LAK gives a sheet of Bi3Sb3Se8S a harmonic average of the effective mass of holes over crystal directions of 1.120 m0. PBEsol predicts that a Zn_In center (site 3 of 4) in Sc₃In₅N₈ [Cmm2] (doped with 20% zinc) (remark: doubtful) has a total magnetization of the cell of 0.200 Bohr magnetons and a largest single-site spin moment (m_max) of 0.045 Bohr magnetons. PBEsol gives Al₆Sb₂PAs₃ [P31m] a calculated Vickers hardness (empirical relation) of 5.248 GPa, a longitudinal wave velocity of the polycrystalline aggregate of 5.500 km/s, an aggregate shear-wave velocity V_S of 3.046 km/s and a Θ_D (elastic) of 348.2 K. PBE gives the (110) face of trisodium bismuthide (Na₃Bi) [Fm3̄m] (thickness t = 10.7 Å) (remark: doubtful: it includes the strain energy of another functional's geometry) a surface energy γ of 0.31 J/m^2. rev-vdW-DF2 predicts that a two-dimensional structure of ReMoSe₄ [Cm] (1 layer thick) has a density of states within about 0.2 eV of the Fermi energy of 0.426 states/eV per atom. PBE gives a (112̄0)-cut slab of germanium(II) telluride (GeTe) (thickness ~8 Å, Cd replacing the outermost Ge atoms) a CBM depth below vacuum of 4.38 eV. PW91 gives half-Heusler YAuSn [F-43m] (remark: doubtful: the gap is so narrow that the bands may be crossed or inverted) a calculated smallest direct gap of 0.821 eV. PBEsol gives a (0001)-oriented rhombohedral elemental antimony surface (thickness t = 7.4 Å) a work function Φ of 4.37 eV. Experiment gives Sb (rhombohedral, R-3m) a work function of 4.55 eV. HSE06@PBE gives the (0001) surface of α-quartz SiO2 [P3221] (12.7 Å film) a CBM depth below vacuum of 4.03 eV. Experimentally, SiO2 (amorphous) has an electron affinity of 0.9 eV (298 K). HSE06@PBE gives a neutral Se_S center (site 2 of 2) in Zn₃S₂Se [P2₁] (24-atom simulation cell) a calculated largest energy gap near the Fermi level of 2.883 eV and a calculated electronic gap between occupied and empty levels of 2.883 eV. PBEsol gives sodium lithium carbonate (NaLiCO₃) [C2/m] a volume per atom of 10.8 Å³/atom. Experimentally, NaLiCO3 (P1) has a volume of 10.78 Å³/atom (295 K, diffraction). PBEsol predicts that palladium monoselenide (PdSe) [P6₃/mmc] (remark: doubtful: it includes the strain energy of another functional's geometry) has an E_form of -0.28 eV per atom. PBE gives a (101̄0)-cut slab of palladium ditelluride (PdTe₂) (thickness ~11 Å, P replacing the outermost Te atoms) a work function Φ of 5.14 eV. PBE+D3(BJ) predicts that the (111) surface of cubic Ag2O [Pn-3m] (13.6 Å film) has a CBM depth below vacuum of 4.67 eV. r2SCAN gives a (110)-oriented Al₂PtCo surface [P4/mmm] (thickness t = 6.4 Å) a net magnetic moment μ of 0.21 μB/atom. MS2 predicts that a sheet of GeHfO3 has a CBM depth below vacuum of 3.01 eV. r2SCAN gives a (010)-oriented Al₄TaTi surface [Amm2] (thickness t = 5.8 Å) (remark: doubtful: it includes the strain energy of another functional's geometry) a surface energy γ of 1.95 J/m^2. PBE gives a neutral Ti vacancy (site 1 of 2) in HfTi3O8 [Cmmm] (24-atom cell, from the pure elements) (remark: doubtful: it includes the strain energy of another functional's geometry) a formation energy E_f of 14.86 eV. MACE-MPA-0 (machine-learned potential) predicts that the (11-20) surface of RuCoNi [P3m1] (6.5 Å film) has a surface energy γ of 2.43 J/m^2. PW91 predicts that an O_C center (next to 5 Hf and 1 Nb) in NbHf₄C₅ [I4/mmm] (doped with 20% oxygen) has a density of states within about 0.4 eV of the Fermi energy of 0.252 states/eV per atom. SevenNet-0 (machine-learned potential) predicts that Cd3Zn3S4Se2 [P3m1] has a single-crystal elastic constant C44 of 15.74 GPa. HSE06 predicts that a (112̄0)-oriented SnSi₃ surface [P3m1] (6.1 Å layer with hydrogen surface passivation) has a CBM depth below vacuum of 2.85 eV. PBEsol predicts that Si₃Ge [Cc] has a closest contact distance among atoms other than hydrogen of 2.337 angstrom. PBE+D3(BJ) predicts that the (100) surface of rutile GeO2 [P42/mnm] (11.1 Å film) (remark: doubtful: it includes the strain energy of another functional's geometry) has a surface energy γ of 1.18 J/m^2.